Calculated properties

KIrO₃ (Pn-3, no. 201) | HSE06 | theoretical min. direct gap 1.01 eV
Ba₃BiN₂ (Cmcm, no. 63) | HSE06 | theoretical min. direct gap 1.10 eV | theoretical energy gap including spin-orbit interaction 1.04 eV
Cu2O(SeO3) (P213) | HSE06 | theoretical min. direct gap 3.64 eV [lab value: optical gap = 2.5 eV (roughly, the onset of charge-transfer excitations, at 15 K, by spectroscopic ellipsometry, on a single crystal)]
ScPaMoO6 (P-31c) | HSE06 | theoretical min. direct gap 1.32 eV
LiV₂F₁₀·2H₂O (P1, no. 1) | HSE06 | theoretical min. direct gap 2.02 eV
NaCuHfSe2S (Cmcm) | HSE06 | theoretical min. direct gap 1.33 eV | theoretical energy gap including spin-orbit interaction 1.19 eV | theoretical minimum direct band gap with spin-orbit coupling 1.30 eV
Sr₃AlO₄F (I4/mcm, no. 140) | GW (G₀W₀@r2SCAN) | theoretical min. direct gap 7.39 eV | Z_VBM 0.78 | renormalisation factor Z at the conduction-band minimum 0.86 | theoretical energy gap including spin-orbit interaction 7.00 eV | theoretical minimum direct band gap with spin-orbit coupling 7.39 eV
Na3Sn2ClF6 (R-3c) | HSE06 | theoretical min. direct gap 4.47 eV | theoretical energy gap including spin-orbit interaction 4.21 eV | theoretical minimum direct band gap with spin-orbit coupling 4.45 eV [lab value: band gap = 3.88 eV (UV-vis-NIR diffuse reflectance)]
NaTcBr₅ (C2/c, no. 15) | HSE06 | theoretical min. direct gap 1.84 eV
AgBiCl₄ (C2/c, no. 15) | HSE06 | theoretical min. direct gap 4.21 eV | theoretical energy gap including spin-orbit interaction 3.10 eV | theoretical minimum direct band gap with spin-orbit coupling 3.14 eV
CoV3O8 (P1) | HSE06 | theoretical min. direct gap 2.24 eV
Rb2MgMnH6 (P-3m1) | HSE06 | theoretical min. direct gap 2.73 eV
NaFeNbS₃ (P2₁/m, no. 11) | HSE06 | theoretical min. direct gap 0.98 eV
SrCoF4 (Ama2) | HSE06 | theoretical min. direct gap 5.03 eV
K2C3O3N3H (Cmcm) | HSE06 | theoretical min. direct gap 5.91 eV | theoretical energy gap including spin-orbit interaction 5.89 eV [lab value: optical gap = 4.94 eV (UV absorption cut-off edge)]
Pb₂(HF₂)(PF₆)F₂ (P-1, no. 2) | HSE06 | theoretical min. direct gap 6.97 eV | theoretical energy gap including spin-orbit interaction 6.30 eV | theoretical minimum direct band gap with spin-orbit coupling 6.47 eV